Computed values

copper tantalum telluride CuTa₄Te₄ [Pbam, no. 55]
functional: rev-vdW-DF2
average volume per atom: 25.6 A^3/atom

CuAl₄BSe₈ [F4̄3m, no. 216]
functional: HSE06
computed Eg^dir: 0.20 eV

β-MnO₂, gap: own, wavelength: 365, period: 100, width: 30, height: 150
functional: Meep, on r2SCAN
wire grid polarizer contrast ratio at 365 nm: 28.0 dB
wire-grid polarizer transmittance at 365 nm: 65 %

Ag3SF2 [Immm]
functional: r²SCAN
magnetic moment per atom: 0.00 μB/atom

MoO₂Cl₂ [C2/m, no. 12]
functional: r²SCAN
formation energy per atom: -1.63 eV per atom
lab value: MoO2Cl2 (phase not stated): formation enthalpy -717.1 kJ/mol (298 K)

Li₂Cd(CN₂)₂ [P3̄m1, no. 164], wavelength: 277, thickness: 2000, diameter: 50, bias: 3, gap: HSE06, bands: semilocal
functional: a photodiode's simulation (drift-diffusion, with HSE06's gap and AMSET on r2SCAN's bands)
bandwidth (BW) as a photodiode: 0.77 GHz
QE at 277 nm: 13 %
bandwidth-efficiency product: 0.10 GHz
J_sat: 141.8 A/cm²

B2 LaIn
functional: r2SCAN+rVV10
formation energy per atom: -0.64 eV per atom

intermetallic Cu₃Zn₂Ga [P3̄m1, no. 164]
functional: r²SCAN
G: 42 GPa
Young's modulus: 114 GPa

sodium gallium tin phosphide NaGa₃SnP₄ [P3m1, no. 156]
functional: HSE06
computed Eg^dir: 1.78 eV

Bi₂SeS₂ [Pnma, no. 62], (301) surface
functional: r2SCAN+rVV10
surface energy γ: 0.33 J/m2

Sr4Bi3 [I-43d]
functional: r2SCAN+rVV10
G: 17 GPa
Young's modulus: 43 GPa

intermetallic BaAg₉ [Cmmm, no. 65]
functional: r2SCAN+rVV10
computed band gap: 0.00 eV

gallium phosphide GaP [P4₂/mnm, no. 136]
functional: r²SCAN
incompressibility: 80 GPa
lab value: GaP (zincblende, F-43m): bulk modulus 88.7 GPa

titanium technetium oxide Ti₃TcO [P4/mmm, no. 123]
functional: r²SCAN
average volume per atom: 13.3 A^3/atom

YV(BO₃)₂ [R3̄, no. 148], temperature: 300
functional: Boltzmann equation in r2SCAN
mean relative spectral width of the phonon modes at 300 K from Boltzmann transport theory at the r²SCAN level: 1.54 %
ratio of coherence conductivity κc to total lattice thermal conductivity κL at 300 K (BTE with the r2SCAN functional): 3.84 %

titanium tantalum tungsten carbide Ti₂TaWC₄ [P2/m, no. 10]
functional: isotropic Eliashberg theory in r2SCAN
superconducting critical temperature Tc from the isotropic Eliashberg equations: 10.6 K

Ti₂Nb₃Co₄CuGe₄Si [I4̄m2, no. 119]
functional: r²SCAN
G: 101 GPa
Young's modulus: 255 GPa

niobium nitride NbN [P6̄2m, no. 189], (112̄0) surface
functional: r²SCAN
surface energy γ: 2.82 J/m2

hafnium cobalt oxide Hf₆Co₂O [C2/m, no. 12]
functional: r²SCAN
G: 70 GPa
Young's modulus: 180 GPa

intermetallic Dy₂Ir₃Al [R3̄m, no. 166]
functional: isotropic Eliashberg theory in r2SCAN
superconducting critical temperature Tc from the isotropic Eliashberg equations: 0.1 K

half-Heusler HfIrBi [F4̄3m, no. 216]
functional: r2SCAN+rVV10
G: 64 GPa
Young's modulus: 169 GPa

orthorhombic SnSe [Pnma, no. 62], carriers: electrons
functional: PBEsol, with the gap widened to HSE06's
ε∞ (scissor-corrected to the HSE06 gap): 14.1
static relative permittivity εr with the bandgap opened to match HSE06: 26.5

zinc gold oxide ZnAu₂O₄ [C2/m, no. 12]
functional: r²SCAN
G: 37 GPa
Young's modulus: 104 GPa

Mg₂AlB₄O [R3̄m, no. 166]
functional: r²SCAN
average volume per atom: 9.0 A^3/atom

thallium copper scandium sulfide TlCu₃Sc₂S₅ [Cmcm, no. 63], (130) surface
functional: r²SCAN
VBM depth below vacuum: 4.66 eV

L12 Fe₃Ge
functional: revTPSS
magnetic moment per atom: 1.60 μB/atom
lab value: saturation moment per atom 1.65 μB (cubic)

lithium strontium magnesium fluoride Li₂SrMgF₆ [R3, no. 146]
functional: r²SCAN
crystal density: 3.53 g cm⁻³
energy above the convex hull of competing phases: 83 meV per atom
cohesive energy Ec: 4.80 eV per atom

Y₂SeI₂ [P3̄m1, no. 164]
functional: r2SCAN+rVV10
average volume per atom: 31.3 A^3/atom

molybdenum carbide Mo₃C₂ [C2/m, no. 12]
functional: r2SCAN with the coupling to phonons
electronic heat capacity coefficient γel (r2SCAN functional): 15.96 mJ/(mol K²)

β′-LiNiPO₄
functional: r2SCAN+U
average volume per atom: 9.6 A^3/atom
lab value: LiNiPO4 (Pnma): volume 9.81 Å³/atom (diffraction)

TiSF [Pmmn, no. 59]
functional: r2SCAN+rVV10
formation energy per atom: -2.45 eV per atom

SrIn2P2 [P63/mmc]
functional: r2SCAN+rVV10
average volume per atom: 26.1 A^3/atom
lab value: volume 25.86 Å³/atom (90 K, diffraction)